DFT results

Compound  Symmetry  Case  observed  Theory  Remark  Result
P  Pm-3m  -  P (Cmce): volume = 19.03 Å³/atom (293 K, diffraction)  r2SCAN+D3(BJ)  -  volume per atom 14 Å³ per atom
Fe3PbTe2  P63/mmc  -  -  rVV10  -  calculated bandgap energy 0.0 eV
As₂GaIn₃Sb₂  No. 156  -  -  hybrid DFT (HSE06)  -  calculated bandgap energy 0.0 eV
CdO₂S₁₂Si₄Sr₄Zn  No. 81  uniaxially strained by +2% along [100]  -  r2SCAN+D3(BJ)-ATM  -  calculated minimum direct band gap 3.829 eV
ScSb3Se4TeS  Pm  at 3 GPa  -  TASK  -  calculated bandgap energy 0.6 eV
rock-salt HfN  Fm-3m  +2.4% uniaxial strain along [111], other dimensions held  -  DFT (r2SCAN)  -  avg. NN distance rNN 2.281 Å; smallest first-neighbour distance of hafnium 2.281 Å; distance from hafnium to the furthest atom in its first coordination sphere 2.281 Å
Hf₃NiPt₂Si₃  No. 156  -  -  PET-OMat-S (machine-learned potential)  -  K0 147 GPa
corundum-type Ga₂O₃  -  biaxial ε∥ = +2.4%, (10-10) plane  -  MACE-MPA-0 (machine-learned potential)  -  total energy per atom referenced to zero strain 11.01 meV per atom; mean in-plane stress (negative in compression) 7.214 GPa
CuIrMnTi  No. 131  -  -  PBEsol+DMFT  -  maximum long-time d-shell magnetic moment in the paramagnetic phase 3.012 μB; largest equal-time local magnetic moment of any d shell 3.313 μB
Cl₄Ge₂H₂  No. 14  cell parameters taken from Si₂H₂Cl₄  -  HSE06+D3(BJ)  -  calculated bandgap energy 5.4 eV
C₃Te₂  No. 64  P = 8 GPa  -  optPBE-vdW  -  volume per atom 16 Å³ per atom
Rh4NiPdZn6  I4/mmm  -  -  DFT-PBEsol  -  volume per atom 13 Å³ per atom
Ca2FePbO6  I4/m  -  -  DFT-PBEsol  not the ground state; without LO-TO splitting  highest Γ-point phonon frequency 614 cm-1
UV₂  No. 227  -  -  DFT (r2SCAN)  without LO-TO splitting  highest Γ-point phonon frequency 331 cm-1
Ba₂Mg₅Si₃  No. 99  -  -  PET-MAD-S 1.6 (machine-learned potential)  -  elastic stiffness constant C44 37.34 GPa; Hill-averaged Poisson ratio 0.179; longitudinal sound speed in the polycrystalline material 5.220 km s⁻¹; polycrystalline shear wave velocity 3.263 km s⁻¹; Debye temperature from elastic constants 363.6 K
Fe₂Ni₉Pb  No. 123  -  -  DFT-PBEsol  -  K0 197 GPa